Simulation summary

When the (100) facet of tetragonal Sr₂Cu₂CoO₂Se₂ [I4/mmm] (d_slab = 5.8 Å) is calculated with DFT-HSE06 (remark: doubtful: the run may have ended in a false, metastable or unconverged electronic or spin state), the calculated bandgap is 0.67 eV. When the neutral H vacancy in a sheet of YHBrI (36 atoms/cell) is calculated with DFT-HSE06, the z_max − z_min of the atomic positions is 4.031 angstrom, the mean outward displacement of first-shell atoms from the defect site is 0.066 angstrom and the displacement d_max of the most displaced host atom is 0.066 angstrom. We ran DFT-PBEsol on monoclinic Hg₅S₃Se₂ [C2] and found that its cell volume per atom is 26.7 Å3/atom. When orthorhombic Mn₂FeCo [Pmm2] is calculated with DFT-HSE06, the density of states within about 0.4 eV of the Fermi energy is 0.712 states/eV per atom. When orthorhombic Fe₂PtNi₉ [Cmmm] is calculated with DFT-PBEsol, the E_form is -0.06 eV/atom. We ran r2SCAN+rVV10 on the neutral W vacancy (next to 6 S) in hexagonal W₃MoS₆Se₂ [P-6m2] (36-atom simulation cell, with respect to the elemental phases) and found that its defect formation enthalpy ΔH_f is 5.94 eV. We ran SCAN on the (11-20) facet of hexagonal lithium chloride (LiCl) [P6₃/mmc] (d_slab = 10.6 Å) and found that its calculated lowest direct band-gap energy E_dir is 6.834 eV. When bulk LiCl (Fm-3m) is measured, the band gap is 9.4 eV. We ran LAK on Al4PN3 [Pm-3m] (remark: doubtful: the cell and its end members may not have kept one structure) and found that its ΔH_mix relative to AlN (Fm-3m) and AlP (Fm-3m) is 587.7 meV atom⁻¹. When the neutral Y vacancy (12-fold site) in tetragonal Y₂Pt₅Si₂ [P4/mmm] (36 atoms/cell) is calculated with DFT-PBEsol, the density of states within about 0.4 eV of the Fermi energy is 0.411 states/eV per atom. We ran r2SCAN+rVV10 on the (110) surface of MgZrCo2 [Fm-3m] (8.6 Å film) and found that its density of states within about 0.2 eV of the Fermi energy is 0.677 states/eV per atom. We ran rVV10 on B substituting for S in SO3 [P21/c] (1 in 8) and found that its net magnetic moment of the simulation cell (spin only) is 3 Bohr magnetons and its highest spin moment of any atom is 0.951 Bohr magnetons. When a (100) thin film of SrCuZnGe₂ (thickness: approx. 9 Å, indexing: ordered cell, substitution: In for outermost Zn) is calculated with mBEEF, the density of states within about 0.2 eV of the Fermi energy is 0.418 states/eV per atom. We ran DFT-PBEsol on rhombohedral Y₃Zn₂Al₇ [R-3m] (remark: doubtful) and found that its density of states within about 0.4 eV of the Fermi energy is 0.345 states/eV per atom. We ran PET-OMAD-S (machine-learned potential) on triclinic TiNbMoAl₂ [P-1] and found that its polycrystalline shear wave velocity is 3.251 km s⁻¹ and its Θ_D (elastic) is 430.6 K. We ran DFT-PBEsol on orthorhombic Cd₂HgS₂Se [Imm2] and found that its bulk elastic modulus is 58 GPa. We ran r2SCAN+rVV10 on a two-dimensional structure of monoclinic Sb₂CrS₆ [C2/m] (2-layer slab) and found that its density of states within about 0.2 eV of the Fermi energy is 0.338 states/eV per atom, its spin polarization near the Fermi level is -26.38 % and its highest spin moment of any atom is 2.748 Bohr magnetons.